First-principles data

Calculations on C12H8N2O4 in P-1 with rVV10 yield a calculated minimum direct band gap of 2.260 eV. With r2SCAN, we obtain for Tl4CdHgS4 in P2/m an extinction coefficient at 193 nm of 1.867. Calculations on iron gallium oxide (FeGaO3) in P6_3/mmc (parallel spin configuration) with r2SCAN yield a calculated energy band gap of 1.19 eV. Experimentally, FeGaO3 (Pna21) has a band gap of 2.7 eV (approximate value, photocatalyst sample). Calculations on intermetallic La2FeIr4Sn3 in P-4m2 (using the La2FeIr4Ge3 cell parameters) with PET-OMat-S (machine-learned potential) yield a compression modulus of 219 GPa. Calculations on gold manganese antimonide (Au5Mn2Sb) in I4/mmm with SevenNet-0 (machine-learned potential) yield a frequency of the lowest Γ-point optical mode (negative values denote imaginary frequencies) of -42.05 cm⁻¹. With PBEsol, we obtain for lithium titanium niobium oxide (Li2Ti3NbO8) in P4_332 a V/N of 10.7 Å³ per atom. Calculations on intermetallic Os4FeGa5 in P4/mmm (-1.6% (110) biaxial strain) with PBEsol yield an a-axis length of 2.995 angstrom, a cell length c of 14.58 angstrom, a density of 14.80 g/cc, a mean nearest-neighbour distance of 2.536 angstrom, a d_min(Fe–first shell) of 2.475 angstrom and a longest Fe–X distance (X = first-shell neighbor) of 2.527 angstrom. Calculations on intermetallic Sc5RhPd4 in P4/mmm with r2SCAN yield a DOS within ~0.2 eV of EF of 0.562 states/eV per atom. With WC, we obtain for 2H delafossite CuAlO2 (+1.5% (10-10) biaxial strain, out-of-plane dimension fixed) a calculated minimum direct band gap of 2.448 eV. Calculations on mercury iodide (HgI) in I4/mmm with GW (G0W0 from r2SCAN) yield a calculated minimum direct band gap of 3.210 eV. With r2SCAN, we obtain for manganese sulfide (MnS) in P6_3/mmc (remark: not the ground state; doubtful) a modulus of rigidity (Hill average) of 35.30 GPa, a VRH Young's modulus of 92.98 GPa, a second-order elastic constant C11 of 137.0 GPa, a second-order elastic constant C12 of 62.97 GPa, a second-order elastic constant C13 of 48.07 GPa and a second-order elastic constant C33 of 169.8 GPa. Calculations on InGa2Y3N6 in Amm2 with r2SCAN yield a density of 5.600 g/cc, a mean nearest-neighbour distance of 2.160 angstrom, an a-axis length of 4.753 angstrom, a b of 3.802 angstrom, a cell length c of 19.86 angstrom and a mean radius of the first coordination shell around the yttrium site of 2.234 angstrom. Calculations on Ba2ZnCd in Imm2 with LDA (remark: doubtful: it relaxed to a cell whose proportions differ from the given one's by over 8%) yield a V/N of 29.8 Å³ per atom. Calculations on CB4Cl6O in R3m with optB88-vdW (remark: without LO-TO splitting) yield a maximum zone-center phonon frequency (no LO-TO splitting) of 2074 cm⁻¹. With HSE06, we obtain for silver selenide (Ag2Se3) in Immm a calculated energy band gap of 0.00 eV. Calculations on Fe3SnGe in R-3m (spins 120° order) with r2SCAN (remark: doubtful) yield an energy referenced to the calculation started from parallel spins of 316.7 meV per Fe atom. Calculations on Ti3Ir2NiZn2Si in Amm2 with SevenNet-l3i5 (machine-learned potential) yield a compression modulus of 163 GPa. With WC, we obtain for cubic double perovskite Ba2FeMoO6 (-2.4% (110) biaxial strain) a DOS within ~0.2 eV of EF of 0.176 states/eV per atom, a degree of spin polarisation around EF of -99.99 % and a largest local magnetic moment (spin contribution) of 3.668 μB. In the lab, unstrained Ba2FeMoO6 (Fm-3m) shows an ordered moment of 4.1 μB (for Fe, 10 K, neutron powder diffraction). With GW (G0W0 from r2SCAN), we obtain for Ga2TeSe in P-6m2 (P-6m2 order with 33% unlike pairs) a calculated energy band gap of 1.36 eV. Experiment gives GaTe0.5Se0.5 (alloy, monoclinic, C2/m) a band gap of 1.8 eV (nanostructure, photoluminescence). Calculations on molybdenum palladium telluride (MoPd5Te) in P4/mmm (using the CrPd5Te cell parameters) with HSE06 yield a calculated energy band gap of 0.00 eV. With LDA, we obtain for tungsten tin selenide (WSn2Se6) in P-6m2 (remark: doubtful: it includes the strain energy of another functional's geometry) a formation enthalpy of -0.14 eV per atom. Calculations on lutetium aluminum oxide (Lu9Al3O2) in P-3m1 with PBEsol yield a density of 9.744 g/cc, a mean nearest-neighbour distance of 2.495 angstrom, an a-axis length of 6.473 angstrom, a cell length c of 7.927 angstrom and a mean radius of the first coordination shell around the lutetium site of 2.292 angstrom. Calculations on ordered Si3.5Ge0.5C3 in R3m (at 1 GPa) with GFN1-xTB (tight binding) yield a calculated energy band gap of 0.00 eV. With PBEsol, we obtain for Ag2ZnAlTe4 in Ama2 a V/N of 29.4 Å³ per atom. With mBJ, we obtain for zircon-type LuVO4 in I4_1/amd (+1% uniaxial deformation along [110]) an electron effective mass of 1.69 m0. With vdW-DF2, we obtain for intermetallic YMn2Co2 in I4/mmm (+1% (110) biaxial strain) (remark: doubtful) a DOS within ~0.4 eV of EF of 0.979 states/eV per atom and a largest local magnetic moment (spin contribution) of 2.897 μB. Calculations on intermetallic FeCo2Ga3 in P4/mmm with LDA yield a DOS within ~0.2 eV of EF of 0.662 states/eV per atom and a largest local magnetic moment (spin contribution) of 0.004 μB. Calculations on intermetallic Ag2Cu3NiSn2 in Pm with r2SCAN yield a formation enthalpy of 0.07 eV per atom. With HSE06, we obtain for intermetallic NiAgCu6 in P2/m (at 2.5 GPa) a calculated energy band gap of 0.00 eV. With Stillinger-Weber (force field), we obtain for Cd2HgZnS4 in Cm a modulus of rigidity (Hill average) of 32.45 GPa, a VRH Young's modulus of 83.63 GPa, a highest zone-center phonon frequency of the computed cell of 424.5 cm⁻¹, a ΔE relative to the Pm ordered structure (62% unlike pairs) of -2.702 meV atom⁻¹, a Poisson's ratio νH in the Hill approximation of 0.288 and a polycrystalline P-wave velocity of 4.476 km s⁻¹. With HSE06, we obtain for Ba2Cd4InSi3 in P-4m2 a calculated energy band gap of 0.00 eV. With PBEsol, we obtain for zinc-blende MgSe (sheared by +2.25% between the [001] and [110] axes) a harmonic average of the effective mass of holes over crystal directions of 0.524 m0, a strain energy of 0.932 meV atom⁻¹ and a shear component of the stress tensor of 0.506 GPa.